DFT results

w-BN (space group P63mc) (+1% uniaxial strain along [1-100]) was studied in LDA, where its calculated direct gap Eg,dir equals 8.107 eV. In the lab, BN (hexagonal (h-BN), P63/mmc) shows a smallest direct gap of 6.4 eV (film, 300 K, photocurrent spectroscopy). PbCdSSe (space group P3m1, No. 156) was studied in PBEsol, where its volume equals 25 Å^3/atom. Ta2TiMoS8 (space group Pmm2) was studied in r2SCAN+D3(BJ), where its ΔEf equals -1.2 eV per atom. CuAl4 (space group Ccce, No. 68) (at 10 GPa) was studied in PBEsol, where its average DOS within approximately ±0.2 eV of the Fermi level equals 0.304 states/eV per atom. Within PBEsol, Eu3In2O5F2 (space group I4/mmm) (on the lattice of Ba3In2O5F2) is found to have a total magnetic moment per atom of 1.7 μ_B/atom. Within PBEsol, PdTe2 (space group P-3m1) (-2% biaxial strain in the (0001) plane) (remark: without LO-TO splitting) is found to have a highest-frequency Γ mode without LO–TO splitting of 190 cm^-1. CoPt2Ni (space group Cm) was studied in PBEsol, where its average DOS within approximately ±0.2 eV of the Fermi level equals 1.169 states/eV per atom, its Fermi velocity averaged over the Fermi surface equals 2.852 10⁵ m/s, its spin polarization near the Fermi level equals -55.20 % and its maximum local spin moment equals 1.880 μ_B. Within r2SCAN, LaLuSi2O7 (space group C2) (+4.5% shear strain between [100] and [010]) is found to have an energy relative to the unstrained structure of 4.024 meV per atom and a shear component of the stress tensor of 2.150 GPa. Within LDA, Sn2SO5 (space group C2/m, No. 12) is found to have a calculated direct gap Eg,dir of 2.707 eV. BaSrZr2O6 (space group P4/mmm) (+1.5% biaxial strain in the (001) plane, other dimensions held) was studied in PET-MAD-S 1.6 (machine-learned potential), where its energy relative to the unstrained structure equals 7.659 meV per atom and its mean in-plane stress (negative in compression) equals 5.395 GPa. Within PBEsol, PbZnSSe (space group R3m, No. 160) is found to have a ΔEf of -0.5 eV per atom. Within r2SCAN, a sheet of TiSnSSe3 (+1% uniaxial strain along a shortest lattice vector) (remark: doubtful) is found to have a work function Φ of 6.1 eV. Mg2SnGeO6 (space group R3, No. 146) was studied in PBE, where its calculated direct gap Eg,dir equals 3.123 eV. Within SevenNet-0 (machine-learned potential), In5Bi3 (space group I4/mcm, No. 140) (-0.75% uniaxial strain along [110]) is found to have an energy relative to the unstrained structure of 0.044 meV per atom and a uniaxial normal stress (compression negative) of -0.055 GPa. Within PW91, Li2TaNbO6 (space group C2, No. 5) (+3% uniaxial strain along [001]) (remark: doubtful) is found to have an electron effective mass of 5.93 m₀. TaTiCN (space group P4/mmm) was studied in PBEsol, where its average DOS within approximately ±0.2 eV of the Fermi level equals 0.337 states/eV per atom and its Fermi velocity averaged over the Fermi surface equals 8.097 10⁵ m/s. Sn2NF4Cl (space group Pmmm, No. 47) was studied in LDA, where its ΔEf equals -1.3 eV per atom. Within MACE-MPA-0 (machine-learned potential), Mg3ZnO4 (space group Cmmm, No. 65) (-1% biaxial strain in the (001) plane) (remark: without LO-TO splitting) is found to have a highest-frequency Γ mode without LO–TO splitting of 544 cm^-1. Within PBE+D3(BJ), InAlPAs (space group R3m, No. 160) (remark: without LO-TO splitting) is found to have a highest-frequency Γ mode without LO–TO splitting of 383 cm^-1. Within HSE06, PbZn4SeTe4 (space group R3m) is found to have a calculated direct gap Eg,dir of 1.457 eV. α-Zr (+0.5% uniaxial strain along [0001]) was studied in EAM (force field), where its volume equals 23 Å^3/atom. As measured, unstrained Zr (P63/mmc) has a volume of 23.28 Å³/atom (diffraction). FePtNi (space group P3m1, No. 156) (+2% biaxial strain in the (0001) plane) was studied in EAM (force field), where its energy relative to the unstrained structure equals 9.183 meV per atom and its mean in-plane stress (negative in compression) equals 5.845 GPa. CdPbSTe (space group R3m, No. 160) was studied in LDA, where its lowest optical phonon frequency at Γ (imaginary shown as negative) equals 70.17 cm^-1. Within PET-OMAD-S (machine-learned potential), SnGe3S4 (space group Cm) (remark: without LO-TO splitting) is found to have a highest-frequency Γ mode without LO–TO splitting of 279 cm^-1. Within optB88-vdW, MoReTe4 (space group P-6m2, No. 187) is found to have an average DOS within approximately ±0.2 eV of the Fermi level of 0.607 states/eV per atom, a spin polarization near the Fermi level of 17.21 % and a maximum local spin moment of 0.363 μ_B. Within r2SCAN, Ru4GeSi3 (space group P2_1, No. 4) (on the lattice of Co4GeSi3) is found to have a calculated E_gap of 0.2 eV. TiSiC2 (space group P3m1) (at 3 GPa) was studied in GW (G0W0@PBE) (remark: doubtful: the step to a band edge, which was taken from another method's bands, may not hold here), where its calculated E_gap equals 1.6 eV. MgTi4O8 (space group R-3m, No. 166) (-1.6% biaxial strain in the (0001) plane) was studied in r2SCAN, where its a-axis length equals 5.891 angstrom, its lattice parameter c equals 14.30 angstrom, its mass per unit volume equals 3.986 g cm⁻³, its average nearest-neighbor distance equals 1.989 angstrom, its minimum first-shell distance around Mg equals 2.115 angstrom and its longest Mg bond length in the first coordination shell equals 2.115 angstrom. Within PBEsol, In4Ga2P3Sb3 (space group Cm) is found to have a volume of 28 Å^3/atom. Within PBE, TaNbCo6 (space group P4/mmm, No. 123) is found to have an a-axis length of 3.631 angstrom, a lattice parameter c of 7.262 angstrom, a mass per unit volume of 10.88 g cm⁻³, an average nearest-neighbor distance of 2.567 angstrom, a minimum first-shell distance around Co of 2.566 angstrom and a longest Co bond length in the first coordination shell of 2.569 angstrom. Li2AgBr3 (space group C2/m, No. 12) was studied in PBEsol, where its electron effective mass equals 0.31 m₀. BiRuSc2O6 (space group R3, No. 146) (on the lattice of BiRuFe2O6) was studied in PBE, where its average DOS within approximately ±0.2 eV of the Fermi level equals 0.431 states/eV per atom, its spin polarization near the Fermi level equals -94.84 % and its maximum local spin moment equals 0.751 μ_B.